{"compound": "tetragonal Ba2OTe", "space_group": "P4/nmm, #129", "system": "strained +1.5% in shear between [001] and [100]", "method": "DFT (PBEsol)", "frequency of the lowest Γ-point optical mode (negative values denote imaginary frequencies) [cm-1]": 34.53, "direction-averaged optical dielectric constant": 5.525, "long-wavelength index of refraction (isotropic average)": 2.351}
{"compound": "trigonal AlPbO3", "space_group": "P-31m, #162", "method": "r2SCAN meta-GGA", "formation energy from the elements [eV/atom]": -2.05}
{"compound": "HfSe2", "space_group": "P21/c", "method": "r2SCAN meta-GGA", "frequency of the lowest Γ-point optical mode (negative values denote imaginary frequencies) [cm-1]": 51.59}
{"compound": "hexagonal Zr2N2Te", "space_group": "P6_3/mmc, #194", "system": "biaxial ε∥ = -1%, (0001) plane", "method": "r2SCAN meta-GGA", "length of lattice vector a [Å]": 3.668, "c lattice constant [Å]": 14.19, "density ρ [g/cm^3]": 6.791, "average distance from each atom to its closest neighbor [Å]": 2.344, "shortest N–X distance (X in the first shell) [Å]": 2.156, "maximum first-shell bond length around nitrogen [Å]": 2.177}
{"compound": "cubic RbSrIrH6", "space_group": "F-43m, #216", "system": "lattice fixed to that of CsSrIrH6", "method": "r2SCAN meta-GGA", "average distance from each atom to its closest neighbor [Å]": 1.956, "average of the 12 shortest interatomic distances from the Rb site [Å]": 2.917}
{"compound": "Cu2CdGeTe4", "space_group": "I-42m", "system": "at 2 GPa", "method": "DFT (PBEsol)", "V/N [Å^3/atom]": 27.0}
{"compound": "rhombohedral Cd2HgBe2S5", "space_group": "R3m, #160", "method": "DFT (PBEsol)", "V/N [Å^3/atom]": 20.3}
{"compound": "orthorhombic HfTaWMo", "space_group": "Pmmm, #47", "method": "DFT (PBEsol)", "electronic density of states near the Fermi level (within about 0.2 eV) [states/eV per atom]": 1.181, "⟨vF⟩ [10⁵ m/s]": 5.233, "G_Hill [GPa]": 58.10, "polycrystalline Young's modulus (Hill) [GPa]": 159.8, "free-carrier plasma energy averaged over all directions [eV]": 8.245, "bulk resistivity × MFP, directional mean [10⁻¹⁶ Ω m²]": 4.782}
{"compound": "Ag2VPO6", "space_group": "C2/m", "system": "at 4 GPa", "method": "DFT (PBEsol)", "remark": "without LO-TO splitting", "highest optical phonon frequency at Γ [cm-1]": 1050}
{"compound": "B4N2AsP", "space_group": "Pm", "system": "at 3 GPa", "method": "AM05", "V/N [Å^3/atom]": 8.8}
{"compound": "cubic Zn2Si", "space_group": "Fm-3m, #225", "method": "HSE06 hybrid DFT", "remark": "doubtful", "electronic density of states near the Fermi level (within about 0.4 eV) [states/eV per atom]": 0.170}
{"compound": "tetragonal AlGa2PAs2", "space_group": "I-4m2, #119", "method": "TPSSh", "computed energy band gap [eV]": 2.04}
{"compound": "trigonal Li3YSc2S3Te3", "space_group": "P31m, #157", "system": "biaxial ε∥ = +0.8%, (10-10) plane", "method": "DFT (PBEsol)", "remark": "without LO-TO splitting", "highest optical phonon frequency at Γ [cm-1]": 375}
{"compound": "monoclinic ZrTiSe4Br4", "space_group": "C2, #5", "method": "r²SCANh", "computed energy band gap [eV]": 1.73}
{"compound": "monoclinic NbVO5", "space_group": "P2_1/m, #11", "method": "r²SCAN+D3(BJ)", "formation energy from the elements [eV/atom]": -2.60}
{"compound": "tetragonal TiSi4C5", "space_group": "I-4, #82", "system": "biaxial ε∥ = +2.4%, (001) plane", "method": "GFN1-xTB (tight binding)", "strain energy [meV/atom]": 10.60, "average in-plane stress (σxx + σyy)/2 (tensile > 0) [GPa]": 6.189}
{"compound": "orthorhombic Sr2SnO4", "space_group": "Cmce, #64", "method": "mBEEF", "computed energy band gap [eV]": 3.58, "measured": "optical gap 4.6 eV (roughly, at an unstated temperature, by optical absorption)"}
{"compound": "monoclinic RbBiO2", "space_group": "C2/c, #15", "method": "DFT (PBEsol)", "density ρ [g/cm^3]": 6.461, "length of lattice vector a [Å]": 8.031, "unit-cell edge length b [Å]": 8.418, "c lattice constant [Å]": 5.989, "average of the 6 shortest interatomic distances from the Rb site [Å]": 2.925, "measured": "a = 8.062, b = 8.389, c = 5.981 Å (single crystal, single-crystal diffraction, on the paper's own axes)"}
{"compound": "rhombohedral SnGeSeTe", "space_group": "R3m, #160", "method": "BEEF-vdW", "formation energy from the elements [eV/atom]": -0.27}
{"compound": "NiSi", "space_group": "P4/nmm", "system": "on the lattice of PdSi", "method": "HSE06 hybrid DFT", "remark": "without LO-TO splitting", "highest optical phonon frequency at Γ [cm-1]": 287, "measured": "NiSi (Pnma): highest zone-centre phonon 398 cm⁻¹ (film, Raman scattering at room temperature)"}
{"compound": "rhombohedral CdGaAsSe", "space_group": "R3m, #160", "method": "r2SCAN meta-GGA", "frequency of the lowest Γ-point optical mode (negative values denote imaginary frequencies) [cm-1]": 45.57}
{"compound": "orthorhombic La2Br4ICl", "space_group": "Amm2, #38", "method": "HSE06+BSE", "remark": "doubtful", "binding energy of the first direct exciton [eV]": 0.949, "lowest optically allowed excitonic transition energy [eV]": 2.949}
{"compound": "hexagonal WSi2", "space_group": "P6222", "system": "+0.8% uniaxial strain along [11-20]", "method": "M06-HF", "computed Eg (direct) [eV]": 5.841}
{"compound": "monoclinic Sr2Zn3CdGe2Si2", "space_group": "C2, #5", "method": "r2SCAN meta-GGA", "average nearest-neighbor distance around Zn (CN = 4) [Å]": 2.592, "average nearest-neighbor distance around Cd (CN = 4) [Å]": 2.688}
{"compound": "tetragonal ZnSe", "space_group": "I4/m, #87", "method": "HSE06 hybrid DFT", "computed Eg (direct) [eV]": 2.436, "measured": "ZnSe (cubic, F-43m): band gap 2.67 eV (300 K)"}
{"compound": "trigonal In2Al4P3As3", "space_group": "P3m1, #156", "system": "biaxial ε∥ = +2%, (0001) plane", "method": "PET-OMAD-S (machine-learned potential)", "remark": "without LO-TO splitting", "highest optical phonon frequency at Γ [cm-1]": 439}
{"compound": "tetragonal MgZnBe2Se4", "space_group": "I-4, #82", "method": "DFT-LDA", "longitudinal wave speed cL in a polycrystal [km/s]": 5.090, "transverse sound velocity vt of the polycrystalline aggregate [km/s]": 2.751, "Debye temperature from elastic wave velocities [K]": 339.1}
{"compound": "tetragonal VGeP", "space_group": "P4/nmm, #129", "method": "r2SCAN meta-GGA", "V/N [Å^3/atom]": 14.2}
{"compound": "monoclinic BiNbO4", "space_group": "C2, #5", "system": "lattice fixed to that of BiVO4", "method": "DD-r²SCANH", "absorption edge at α = 10 μm⁻¹ [eV]": 6.442, "R(589 nm) [%]": 12.23, "refractive index at 589 nm": 2.076, "extinction coefficient k at 589 nm": 0.000, "refractive index at 193 nm": 3.064, "extinction coefficient k at 193 nm": 0.123}
{"compound": "Ti4Fe", "space_group": "I4/m", "system": "at 3 GPa", "method": "PET-OMat-S (machine-learned potential)", "V/N [Å^3/atom]": 15.1}
{"compound": "CuAu-type InGaP2", "method": "DFT-LDA", "formation energy from the elements [eV/atom]": -0.29}
{"compound": "monoclinic SnBr2", "space_group": "C2/m, #12", "system": "ε = +1.5% along [100], all other strain components zero", "method": "r²SCAN+rVV10", "remark": "without LO-TO splitting", "highest optical phonon frequency at Γ [cm-1]": 165}